DFT results

CrNSb (P4/nmm) | DFT-PBE | net magnetic moment μ: 0.07 Bohr magnetons per atom
B8 aluminum phosphide | DFT (LDA) (remark: without LO-TO splitting) | ω_max(Γ): 434 cm⁻¹
lead bismuth tantalum oxide (Pb2BiTaO6) (Amm2), +1% (001) biaxial strain, out-of-plane dimension fixed | DFT-PBE | computed E_gap: 1.69 eV
NaCuI2O6 (Pc) | PBE+rVV10L | electron band mass: 0.69 m0
Ga4TeSe3 (P3m1), +0.75% uniaxial strain along [1-100] | PET-OMAD-S+D3(BJ) (machine-learned potential) | V/N: 24.2 Å3/atom
As2Ga3P (Cm), [010] axis strained uniaxially by +2% | GFN1-xTB (tight binding) | V/N: 23.7 Å3/atom
barium copper oxide (BaCu2O2) (I41/amd), under biaxial strain of -3% in the (100) plane | DFT-r2SCAN | unit-cell parameter c: 9.757 Å | density: 6.141 g/cm³ | mean nearest-neighbour (NN) spacing: 1.955 Å | minimum distance from Ba to its nearest neighbors: 2.504 Å | largest Ba–ligand distance in the first coordination shell: 2.958 Å | out-of-plane strain normal to (100): 3.302 %; vs measured: unstrained BaCu2O2 (I41/amd): a = 5.722, c = 10.064 Å (diffraction)
AsB2Sb (R3m) | GLLB-SC | electron band mass: 0.30 m0
CN4Nb4W (P3m1) | DFT-r2SCAN | DOS within ~0.2 eV of EF: 0.207 states/eV per atom
ScGaN2 (P3m1), on the lattice of ScAlN2 | GW (G₀W₀@PBE) | computed minimum direct band gap: 3.171 eV
B2 AgMg | DFT-PBEsol | DOS within ~0.2 eV of EF: 0.285 states/eV per atom | mean carrier speed at the Fermi energy: 12.86 10⁵ m/s | Voigt–Reuss–Hill shear modulus: 30.90 GPa | VRH Young's modulus: 81.28 GPa | elastic stiffness constant C11: 89.73 GPa | elastic stiffness constant C12: 65.19 GPa; vs measured: C11 85.35 GPa (beta', single crystal, 200 K), C12 56.35 GPa (beta', single crystal, 300 K)
ordered TiSi0.5Ge0.5 (Pmmm), uniaxial [100] strain of +1.6%, laterally clamped | DFT-PBEsol | mean nearest-neighbour (NN) spacing: 2.636 Å | minimum distance from Ti to its nearest neighbors: 2.636 Å | largest Ti–ligand distance in the first coordination shell: 2.877 Å
MnFePdNi5 intermetallic (Pmm2) | PET-OMat-S (machine-learned potential) | V/N: 11.8 Å3/atom
NaPb3 intermetallic (P4/mmm), -2.25% (110) biaxial strain, out-of-plane dimension fixed | DFT-PBEsol (remark: doubtful) | DOS within ~0.2 eV of EF: 0.486 states/eV per atom | mean carrier speed at the Fermi energy: 5.784 10⁵ m/s | strain energy Es: 8.724 meV/atom
Zn5Se4Te (I-4m2), +4.5% shear strain between [110] and [001] | DFT-PBEsol | harmonic mean of the directional hole effective masses: 0.221 m0 | strain energy Es: 5.530 meV/atom | σ_shear: 1.671 GPa
AuGaSeTe (P-6m2), cell parameters taken from InGaSeTe | PBE+D3(BJ) | DOS within ~0.2 eV of EF: 0.371 states/eV per atom
In2NAs (R3m) | DFT-PBE | a-axis length: 3.929 Å | unit-cell parameter c: 20.01 Å | density: 5.933 g/cm³ | mean nearest-neighbour (NN) spacing: 2.322 Å | minimum distance from In to its nearest neighbors: 2.185 Å | largest In–ligand distance in the first coordination shell: 2.339 Å
PtNiAl2 (Pmn21) | AM05 | DOS within ~0.2 eV of EF: 0.351 states/eV per atom
ScSbSeTe2, sheet | DFT-r2SCAN | harmonic mean of the directional hole effective masses: 0.386 m0
Ag3AsS3 (silver thioarsenite) (R3c), under biaxial strain of -1.2% in the (0001) plane | DFT-r2SCAN | computed E_gap: 1.27 eV; vs measured: unstrained Ag3AsS3 (R3c): optical gap 2.01 eV (with the transitions taken as indirect, at an unstated temperature, from a Tauc plot)
silver tin antimonide (AgSn8Sb) (C222) | MACE-MPA-0 (machine-learned potential) | V/N: 28.0 Å3/atom
N2Nb3O3 (Cmc21) | MACE-MPA-0 (machine-learned potential) (remark: doubtful: it relaxed to a cell whose proportions differ from the given one's by over 8%) | V/N: 13.0 Å3/atom
cobalt copper germanide (CoCuGe2) (Pmn21) | DFT-PBEsol | V/N: 13.5 Å3/atom
Cr2VAs2I2 (C2/m), +2.4% uniaxial strain along [001], other dimensions held | DFT-PBEsol | net magnetic moment μ: 1.28 Bohr magnetons per atom